DFT results

At the PBE level, trigonal ordered BaHf0.5Zr0.5Te3 [No. 164] shows a cell length a of 7.807 angstrom, a unit-cell edge length c of 6.638 angstrom, a D_calc of 6.208 g cm⁻³, a mean distance to the closest neighbouring atom of 3.092 angstrom, a minimum first-shell coordination distance d_min of Ba of 3.895 angstrom and a largest Ba–ligand distance in the first coordination shell of 3.993 angstrom.
According to GLLB-SC, zinc metagermanate ilmenite has a directionally averaged hole effective mass (harmonic mean) of 2.305 m_e.
According to r2SCAN, tetragonal Mn5CuO8 [No. 119] has a largest atomic spin magnetic moment of 4.420 μB.
At the EAM (force field) level, rhombohedral CuAl [No. 166] (+1.5% uniaxial deformation along [0001]) shows a strain energy per atom of 1.828 meV per atom and a longitudinal stress in uniaxial tension (+) or compression (−) of 2.991 GPa.
At the PBEsol level, La2TiO5 [Pnma] (+2% biaxial strain in the (001) plane, other dimensions held) shows a theoretical smallest valence-to-conduction band gap at the same k-point of 3.529 eV.
According to PBEsol, Sn2S3Te [P3m1] has a density of states within about 0.2 eV of the Fermi energy of 0.250 states/eV per atom.
According to PET-MAD-S 1.6 (machine-learned potential), orthorhombic InSc6N7 [No. 71] (-3% uniaxial deformation along [010]) has a volume of 11.3 Å³ per atom.
At the PBE level, Sc2CS [P3m1] shows a ΔE_f of -0.93 eV per atom.
According to PBEsol, Co10Pd5Ni [Pm] has a density of states within about 0.4 eV of the Fermi energy of 0.951 states/eV per atom, a spin polarisation near the Fermi level of -66.70 % and a largest atomic spin magnetic moment of 1.865 μB.
At the PBEsol level, tetragonal PbTiO3 [P4mm] shows a cell length a of 3.875 angstrom, a unit-cell edge length c of 4.207 angstrom, a D_calc of 7.967 g cm⁻³, a mean distance to the closest neighbouring atom of 1.996 angstrom, a minimum first-shell coordination distance d_min of O of 1.773 angstrom and a largest O–ligand distance in the first coordination shell of 1.970 angstrom. Experiment gives PbTiO3 (P4mm) a = 3.902, c = 4.156 Å (tetragonal perovskite, single crystal, 298 K, neutron diffraction) and a density of 7.96 g/cm³.
At the PBE+D3(BJ) level, demicheleite-(Br) (bismuth sulfobromide) (+1.5% uniaxial deformation along [010]) shows a largest Bi–ligand distance in the first coordination shell of 3.047 angstrom and a mean transverse strain ε_trans of -0.577 %.
At the SCAN level, trigonal LaYO3 (lanthanum yttrium oxide) [No. 156] (+0.75% uniaxial deformation along [0001]) shows an average electron effective mass of 1.00 m_e.
According to PET-OMat-S (machine-learned potential), NbW [R-3m] has a volume of 17.1 Å³ per atom.
At the PBE+U level, hexagonal AlCo4Eu [No. 191] shows a ΔE_f of -0.06 eV per atom.
According to PBE+D3(BJ), monoclinic NbSn2VS8 [No. 10] has a theoretical band gap of 0.00 eV.
According to LDA, Y6InGaN8 [C2/m] (-1.6% uniaxial strain along [010]) (remark: doubtful) has an average electron effective mass of 0.31 m_e.
At the GFN1-xTB (tight binding) level, trigonal ordered W0.5Mo0.5S1.5Se0.5 [No. 156] (+1.5% uniaxial deformation along [1-100]) shows a directionally averaged hole effective mass (harmonic mean) of 0.767 m_e, a strain energy per atom of 1.958 meV per atom and a longitudinal stress in uniaxial tension (+) or compression (−) of 2.326 GPa.
According to PBE, cubic Co7Sc6Mg16 [No. 225] has a magnetization M of 0.00 Bohr magnetons per atom.
According to HSE06@PBE, orthorhombic Ge5Si [No. 44] (-0.75% (001) biaxial strain) has a theoretical band gap of 0.92 eV.
At the PBE level, monoclinic NiPtGe [No. 6] (+1.6% (010) biaxial strain) shows a cell length a of 6.601 angstrom, a b-axis lattice constant of 3.528 angstrom, a unit-cell edge length c of 7.459 angstrom, a D_calc of 12.48 g cm⁻³, a mean distance to the closest neighbouring atom of 2.404 angstrom and a minimum first-shell coordination distance d_min of Ge of 2.297 angstrom.
At the GW (G0W0 from PBE) level, tetragonal ordered Ga0.5In0.5N [No. 115] shows a theoretical smallest valence-to-conduction band gap at the same k-point of 0.928 eV. Experimentally, Ga0.5In0.5N (alloy, wurtzite, P63mc) has a band gap of 1.75 eV (film, 295 K, optical absorption).
According to r2SCAN, rhombohedral Zr3CN [No. 148] (-0.8% uniaxial deformation along [0001]) has a mean transverse strain ε_trans of 0.192 %.
At the LAK level, tetragonal MoW2Ta2 [No. 107] shows a density of states within about 0.2 eV of the Fermi energy of 0.500 states/eV per atom.
According to GFN1-xTB (tight binding), SiSn [Imm2] has a volume of 27.1 Å³ per atom.